Computed values

When Ag₂Zn₂AlGaSe₆ [P1, triclinic] is calculated with DFT (PBEsol), the atomic volume is 23.6 Å^3/atom. We ran SOGGA on Ca2AuBi [Fm-3m] (-1.5% biaxial strain in the (001) plane) and found that its frequency of the lowest Γ-point optical mode (negative values denote imaginary frequencies) is 37.38 1/cm. We ran r2SCAN meta-GGA on Li₂TlAsI₆ [R3̄, rhombohedral] (+2% uniaxial deformation along [0001], cell otherwise fixed) and found that its E(ε) − E(0) is 0.663 meV/atom and its uniaxial stress σ (positive in tension) is 0.277 GPa. When Hg3Se2Te [C2] is calculated with DFT (PBEsol), the S-wave velocity of the polycrystalline material is 1.253 km s⁻¹ and the Debye temperature (elastic) is 138.6 K. We ran HSE06 hybrid DFT on Au₄ZnGe₂ [P4/mmm, tetragonal] (keeping the Rh₄ZnGe₂ lattice) and found that its N(E) within ~0.2 eV of EF is 0.216 states/eV per atom. When PdSe₂ [P2₁/c, monoclinic] (1 GPa) is calculated with DFT (PBEsol) (remark: doubtful: the cell's symmetry or starting geometry may have kept it from a lower structure), the atomic volume is 20.2 Å^3/atom. Experimentally, PdSe2 (Pbca) at ambient pressure has a volume of 21.20 Å³/atom (diffraction). When tetragonal YC2 [I4/mmm] (+1% biaxial strain in the (001) plane) is calculated with HSE06 hybrid DFT, the calculated energy gap is 0.00 eV. Experiment gives unstrained YC2 (I4/mmm) a band gap of 0 eV (a metal, no gap). When L12 VNi₃ is calculated with r2SCAN+SOC, the calculated energy gap is 0.00 eV. We ran HSE06 hybrid DFT on TiIr₂Al [I4/mmm, tetragonal] and found that its frequency of the lowest Γ-point optical mode (negative values denote imaginary frequencies) is 124.9 1/cm. We ran r2SCAN meta-GGA on Zr₆PdSi₂ [P6̄2m, hexagonal] and found that its atomic volume is 20.0 Å^3/atom. We ran r2SCAN+SOC on ZrTa₂C [Cmmm, orthorhombic] ((001) in-plane biaxial strain of -1%) and found that its N(E) within ~0.2 eV of EF is 0.515 states/eV per atom, its average vF is 3.875 10⁵ m/s, its E(ε) − E(0) is 4.636 meV/atom and its mean biaxial stress (tension positive) is -4.623 GPa. We ran r2SCAN meta-GGA on Mg₂Pt₅Cu [I4/mmm, tetragonal] and found that its N(E) within ~0.2 eV of EF is 0.557 states/eV per atom. When Rb₂HfF₆ [Fm3̄m, cubic] is calculated with HSE06 hybrid DFT, the heat of formation is -3.57 eV atom⁻¹. When NbVFe [Imma, orthorhombic] ((010) in-plane biaxial strain of +2.4%) is calculated with DFT (PBEsol) (remark: without LO-TO splitting), the highest-frequency Γ mode without LO–TO splitting is 367 1/cm. When ordered CdS₀.₂Te₀.₈ [R3m, rhombohedral] (+1.6% axial strain in the [11̄00] direction) is calculated with r2SCAN meta-GGA, the E(ε) − E(0) is 1.069 meV/atom and the uniaxial stress σ (positive in tension) is 0.654 GPa. We ran HSE06+D3(BJ) on BiSbTe₃ [P2/m, monoclinic] and found that its calculated energy gap is 0.38 eV. When Ba2Fe2Rh2As3P [C2] is calculated with HSE06 hybrid DFT, the atomic volume is 19.9 Å^3/atom. We ran HSE06 hybrid DFT on Cu₂InGaSe₄ [I4̄, tetragonal] and found that its enthalpy of mixing ΔH_mix from the I4̄2d end members CuGaSe₂ and CuInSe₂ is 2.786 meV/atom. We ran r2SCAN meta-GGA on Fr₄Ag₃AuS₄ [C2/m, monoclinic] and found that its average high-frequency dielectric constant is 4.029 and its directionally averaged long-wavelength refractive index is 2.007. We ran r2SCAN meta-GGA on KNa₂POS₃ [Cm, monoclinic] and found that its atomic volume is 22.0 Å^3/atom. When Zr₃C₂P [P6₃/mmc, hexagonal] is calculated with DFT (PBEsol), the incompressibility is 200 GPa. When MgCdHg2Te4 [Pm] is calculated with r2SCAN+D3(BJ)-ATM, the frequency of the lowest Γ-point optical mode (negative values denote imaginary frequencies) is 17.59 1/cm. We ran rev-vdW-DF2 on TaWNb₂C₄ [Pmm2, orthorhombic] and found that its atomic volume is 11.3 Å^3/atom. We ran HSE06 hybrid DFT on La₂AlGaO₆ [R3̄, rhombohedral] and found that its atomic volume is 11.3 Å^3/atom.